DFT results

SnF3Br (No. 59) by TM => theoretical band gap 2.3 eV
ordered HgSe0.75Te0.25 (No. 160), +1% biaxial strain parallel to (0001) by OFR2 => theoretical band gap 0.0 eV
TiNb2AlC3 (No. 160) by PBEsol => theoretical band gap 0.0 eV
Pu2Co (P-62m), +3.6% biaxial strain in the (0001) plane, other dimensions held by PBEsol (remark: doubtful) => theoretical band gap 0.0 eV
copper germanium sulfide (No. 8), Imm2 ordered phase by HSE06 (remark: doubtful) => theoretical band gap 0.6 eV [experiment: Cu2GeS3 (Cc): band gap 1.59 eV (exciton photoluminescence)]
Hf2GaAl3 (R-3m) by HSE03 => theoretical band gap 0.0 eV
Pt5PbP (P4/mmm), +2.4% biaxial strain in the (110) plane, other dimensions held by PBEsol => theoretical band gap 0.0 eV
SnHg2ZnTe4 (No. 115) by HSE06 => theoretical band gap 0.5 eV
MgCd2Sn2O5 (No. 8) by HLE17 => theoretical band gap 1.5 eV
FeTi2Ga2 (No. 127) by r²SCAN+SOC => theoretical band gap 0.0 eV
Ga2AlP3 (No. 8), under 2 GPa pressure by HSE06@PBE => theoretical band gap 2.2 eV
CsRbMgCrH6 (No. 156), ferromagnetic (0001) planes stacked antiferromagnetically by HSE06 => theoretical band gap 2.1 eV
ordered Ga0.5Al0.5Se (No. 187), keeping the GaAlTe2 lattice by HSE06+D3 => theoretical band gap 0.9 eV
MnPtFe4 (No. 65) by PBEsol => theoretical band gap 0.0 eV
GdNbSe4 (No. 15) by r2SCAN => theoretical band gap 0.0 eV
Hf2ZrGeO8 (No. 121) by PBEsol => theoretical band gap 4.3 eV
Fe4CoSi2 (No. 166), keeping the Fe4CoGe2 lattice by PBEsol+DMFT => theoretical band gap 0.0 eV
C3H12AlN (No. 160), (11-20)-plane biaxial strain: +3.6%, cell clamped out of plane by DD-r²SCANH => theoretical band gap 9.0 eV
Zn3Hg5Se4Te4 (No. 8) by HSE12 => theoretical band gap 0.4 eV
Sc3AlO6 (No. 146) by SCAN => theoretical band gap 4.9 eV
Ag2TiS3 (No. 36) by HSE06 => theoretical band gap 1.5 eV
Ru7Ir3 (No. 187) by PBEsol => theoretical band gap 0.0 eV
TaCrW2C3 (No. 160), under 9 GPa pressure by MGGAC => theoretical band gap 0.0 eV
W5Ta (No. 123), -2% biaxial strain parallel to (001) by PBEsol => theoretical band gap 0.0 eV